{"formula": "C₁₂H₄F₄Cl₂Se₂", "sg": "P-1", "xc": "rVV10", "cell volume per atom [Å³/atom]": 13.3}
{"formula": "ordered W₀.₅Mo₀.₅S₂", "sg": "P-6m2", "xc": "r2SCAN+D3(BJ)", "cell volume per atom [Å³/atom]": 17.9}
{"formula": "ZnHg₃S₂Se₂", "sg": "Fmm2", "xc": "DFT (PBEsol)", "cell volume per atom [Å³/atom]": 25.4}
{"formula": "Sn3TiTeSe7", "sg": "Cm", "xc": "r2SCAN+D3(BJ)", "cell volume per atom [Å³/atom]": 26.3}
{"formula": "Sc₃BiN", "sg": "Pm-3m", "xc": "rev-vdW-DF2", "cell volume per atom [Å³/atom]": 18.2}
{"formula": "Sr₂ZrNi₃Sb₄", "sg": "P-4m2", "xc": "HISS", "cell volume per atom [Å³/atom]": 22.2}
{"formula": "copper(II) molybdate", "sg": "Cmcm", "xc": "DFT (PBEsol)", "cell volume per atom [Å³/atom]": 12.7, "expt.": "CuMoO4 (P-1): volume 12.68 Å³/atom (diffraction)"}
{"formula": "Li2PtIn", "sg": "F-43m", "xc": "DFT (r2SCAN)", "cell volume per atom [Å³/atom]": 15.9}
{"formula": "manganese metagermanate", "sg": "R32", "xc": "r2SCAN+rVV10", "remark": "not the ground state", "cell volume per atom [Å³/atom]": 10.2, "expt.": "MnGeO3 (Pbca): volume 12.20 Å³/atom (diffraction)"}
{"formula": "LiAuH2S2", "sg": "Pm", "case": "at 9 GPa", "xc": "DFT (PBEsol)", "cell volume per atom [Å³/atom]": 12.2}
{"formula": "MgIn₂CdCl₆", "sg": "R3", "xc": "PET-OMAD-S (machine-learned potential)", "cell volume per atom [Å³/atom]": 25.3}
{"formula": "BeHg₄S₅", "sg": "R3m", "xc": "DFT (r2SCAN)", "cell volume per atom [Å³/atom]": 23.6}
{"formula": "MgAg₅", "sg": "P-62m", "xc": "OFR2", "cell volume per atom [Å³/atom]": 16.9}
{"formula": "Mg2Mn2S3Se", "sg": "Cm", "case": "+3% uniaxial strain along [001]", "xc": "DFT (r2SCAN)", "cell volume per atom [Å³/atom]": 23.2}
{"formula": "PdGeSe₄", "sg": "P2/m", "xc": "rev-vdW-DF2", "cell volume per atom [Å³/atom]": 22.1}
{"formula": "B27-titanium monoboride", "case": "(010) in-plane biaxial strain of -1.2%", "xc": "DFT (r2SCAN)", "cell volume per atom [Å³/atom]": 10.4, "expt.": "unstrained TiB (Pnma): volume 10.67 Å³/atom (diffraction)"}
{"formula": "tellurium", "sg": "Pm-3m", "case": "pressurized to 3 GPa", "xc": "DFT (r2SCAN)", "cell volume per atom [Å³/atom]": 30.9, "expt.": "Te (P3121) at ambient pressure: volume 33.99 Å³/atom (diffraction)"}
{"formula": "Cu2SrSe2", "sg": "P-3m1", "xc": "hybrid DFT (HSE06)", "cell volume per atom [Å³/atom]": 21.5}
{"formula": "BaAu₂", "sg": "P6/mmm", "xc": "SOGGA11", "cell volume per atom [Å³/atom]": 29.3, "expt.": "volume 27.44 Å³/atom (diffraction)"}
{"formula": "davemaoite (calcium metasilicate)", "sg": "Pm-3m", "case": "(001) in-plane biaxial strain of -0.75%", "xc": "DFT (r2SCAN)", "cell volume per atom [Å³/atom]": 9.1, "expt.": "unstrained CaSiO3 (P-1): volume 12.56 Å³/atom (diffraction)"}
{"formula": "C₃H₉ClSi", "sg": "P2₁/m", "case": "pressurized to 2 GPa", "xc": "rVV10", "cell volume per atom [Å³/atom]": 9.3, "expt.": "C3H9ClSi (P21/m) at ambient pressure: volume 11.72 Å³/atom (157 K, diffraction)"}
{"formula": "CsKTeSe", "sg": "P3m1", "case": "+1.2% uniaxial strain along [11-20]", "xc": "DFT-LDA", "cell volume per atom [Å³/atom]": 39.6}
{"formula": "MgAgZn2S4", "sg": "Ama2", "xc": "PET-OMat-S (machine-learned potential)", "cell volume per atom [Å³/atom]": 21.7}
{"formula": "NbNi2CoAl2", "sg": "Pmma", "xc": "DFT (r2SCAN)", "cell volume per atom [Å³/atom]": 12.4}